DFT results

| compound | symmetry | case | method | remark | result | experiment |
|---|---|---|---|---|---|---|
| CoNi3O4 | Cmmm | ε_[001] = +2%, uniaxial | HSEsol | - | net spin moment 1.1 μ_B/atom | - |
| 1T-HfSe2 | P-3m1 | - | HSE03 | - | computed lowest direct band-gap energy E_dir 1.962 eV | smallest direct gap = 2.02 eV (1T, reflectivity) |
| Hf2SSe2Te | P3m1 | (0001) plane strained biaxially by +2.4% | LDA (VWN) | - | N(E) within ~0.2 eV of EF 0.165 states/eV per atom | - |
| MnFeAgGe | F-43m | - | PET-OMat-S (machine-learned potential) | - | C11 78.62 GPa; C12 84.65 GPa; C44 32.26 GPa | - |
| ordered Sn0.25Si0.75C | P3m1 | (0001) plane strained biaxially by +3% | DFT-PBE | - | computed lowest direct band-gap energy E_dir 2.445 eV | - |
| ordered Hf0.25Zr0.75O2 | Pmm2 | - | SevenNet-0 (machine-learned potential) | - | formation energy from the elements -3.4 eV per atom | - |
| ordered Cd0.5Zn0.5S | R3m | - | DFT-PBEsol | - | cell volume per atom 22 Å³/atom | - |
| CsBiO3 | Pm-3m | ε_[001] = -0.8%, uniaxial | PET-OMat-S (machine-learned potential) | - | energy difference ΔE with respect to the unstrained lattice 0.571 meV/atom; axial stress under uniaxial loading (tensile positive) -1.341 GPa | - |
| As2SbTe2S | P-3m1 | - | DFT-r2SCAN | - | cell volume per atom 25 Å³/atom | - |
| SrFe2ZrO6 | R32 | - | DFT-PBE | - | cell volume per atom 12 Å³/atom | - |
| CsLiNb2O6 | R3m | - | MACE-MPA-0 (machine-learned potential) | - | formation energy from the elements -2.4 eV per atom | - |
| Zr2WMo3N6 | P3m1 | - | PET-OMat-S (machine-learned potential) | - | Voigt–Reuss–Hill shear modulus 192.5 GPa; isotropic Young's modulus in the Voigt–Reuss–Hill (VRH) scheme 473.8 GPa; C11 469.0 GPa; C12 155.3 GPa; C13 194.1 GPa; C33 661.1 GPa | - |
| AgInSn | Amm2 | - | PET-OMat-S (machine-learned potential) | doubtful: it relaxed to a cell whose proportions differ from the given one's by over 8% | bulk modulus K 46 GPa | - |
| ordered Sn0.5Ge0.5 | F-43m | - | WC | - | bulk modulus K 53 GPa | - |
| Ni | Fm-3m | - | TPSS | - | net spin moment 0.6 μ_B/atom | saturation moment per atom = 0.6 μB (fcc) |
| RuRhBr6 | P-31m | - | PBE+D3(BJ) | - | cell volume per atom 27 Å³/atom | - |
| W3SnS4Te4 | P3m1 | - | PBE+D3(BJ) | - | formation energy from the elements -0.4 eV per atom | - |
| NaLiNb2O6 | R3 | ε_[0001] = -1.6%, uniaxial | GLLB-SC | - | computed lowest direct band-gap energy E_dir 5.726 eV | - |
| Fe4Co3Ni | P4/mmm | - | MACE-MPA-0 (machine-learned potential) | - | bulk modulus K 197 GPa | - |
| FeNi3B4 | Pm | +3.6% [010]/[001] shear strain | DFT-PBEsol | - | net spin moment 0.1 μ_B/atom | - |
| ordered SrTe0.75Se0.25 | Pm-3m | - | DFT-PBEsol | - | ρ_calc 4.863 g/cm3; mean nearest-neighbor separation 3.261 Å; lattice parameter a 6.522 Å; average distance from the Sr site to its 6 nearest neighbors 3.261 Å | - |
| C | - | sheet, +2.25% uniaxial strain in its plane, at right angles to a shortest lattice vector, other dimensions held | DFT-PBEsol | - | mean nearest-neighbor separation 1.430 Å; separation of the outermost nuclei along the surface normal 0.000 Å; minimum first-shell coordination distance d_min of C 1.430 Å; longest C bond length in the first coordination shell 1.447 Å | - |
| cesium strontium bromide | P1 | at p = 2 GPa | PBE+D3(BJ) | - | effective mass of electrons 0.36 m0 | - |
| ordered Ge0.5Si0.5O2 | C2 | ε_[100] = +1.2%, uniaxial | DFT-PBE | - | computed lowest direct band-gap energy E_dir 3.807 eV | - |